Formula; Space group; Case; Functional; Remark; Computed bandgap [eV]; expt.
Ba5Ge2N6; C2/c; -; DD-r²SCANH with spin-orbit coupling; -; 2.64; -
Ba12TiRu3O28; P1; -; r2SCAN; -; 0.00; -
SnF2; Fm-3m; -; PBE0; -; 5.11; -
rhombohedral CdGaSbSe; R3m, no. 160; -; HSE06; -; 0.97; -
MoOsBe; Pnma; -; r2SCAN; -; 0.00; -
rhombohedral NpO₁₂Sm₆; R3̄, no. 148; -; HSE06; 4f levels left out; 3.73; -
tetragonal Hg₃I₄Te; I4̄m2, no. 119; -; HSE06; -; 1.41; -
trigonal Bi₄CdSe₇; P3̄m1, no. 164; -; HSE06+D3; -; 0.68; -
monoclinic As₄CrFe₃; Pm, no. 6; -; r2SCAN; -; 0.00; -
AgIn2AsS2; I-4m2; -; HSE06; -; 0.80; -
TaRh4Zn3; P4/mmm; -; r2SCAN; -; 0.00; -
triclinic BaNpO₄(OH)·H₂O; P1̄, no. 2; -; DD-r²SCANH with spin-orbit coupling; -; 4.65; -
orthorhombic Ga₃Pd₅; Pbam, no. 55; -; PBEsol; -; 0.00; -
Ruddlesden-Popper Ba₃S₇Zr₂; I4/mmm, no. 139; -; HSE06; -; 1.24; Ba3S7Zr2 (P42/mnm): band gap = 1.28 eV (single crystal, 295 K, photoluminescence peak)
triclinic Bi₁₅MnO₄₈Y₁₆; P1, no. 1; -; HSE06; -; 3.32; -
monoclinic MnO₆Si₂Zn; C2/c, no. 15; -; HSE06; -; 3.97; -
Li4Cu3Ni3Te2O16; R32; -; r2SCAN; -; 0.00; -
monoclinic HfO2; P21/c; -; DD-r²SCANH with spin-orbit coupling; -; 6.54; band gap = 6.0 eV (monoclinic, approximate)
CoP; Pnma; -; r2SCAN; -; 0.00; -
tetragonal GaNaTe₄Zn₂; I4̄2m, no. 121; -; HSE06; -; 1.98; -
rhombohedral AsBiSe₂Te; R3m, no. 160; -; HSE06+D3; -; 0.38; -
orthorhombic Ba₇CaO₂₄Zn₁₆; Fmmm, no. 69; -; r²SCANh; -; 2.90; -
cubic GePtV₆; Pm3̄, no. 200; -; OFR2; -; 0.00; -
tetragonal Mg₂SeTe; I4̄2d, no. 122; -; HSE06+D3; -; 3.46; -
orthorhombic BrO₄Sc₃; Cmcm, no. 63; -; HSE06; -; 5.61; -
beta-P₂Zn; -; -; HSE06; -; 1.45; band gap = 1.6 eV (beta, monoclinic, exciton optical spectroscopy)
orthorhombic MgO₄Ta₂; Pnnm, no. 58; -; HSE06; -; 2.36; -
monoclinic AgB₈C₃₁Cu₈N₃₂; Cm, no. 8; -; HSE06; -; 1.28; -
monoclinic InMg₂N₄P; Pc, no. 7; start: r²SCAN; GW (G0W0@r²SCAN); -; 3.99; -
Ag16Cd8GeSi7S32; Cm; -; r²SCANh; -; 2.13; -
tetragonal In₂Se₄Te; I4/m, no. 87; -; HSE06 with spin-orbit coupling; -; 2.04; -
monoclinic Mg₂Te₃Zn; Cc, no. 9; -; r²SCANh; -; 3.11; -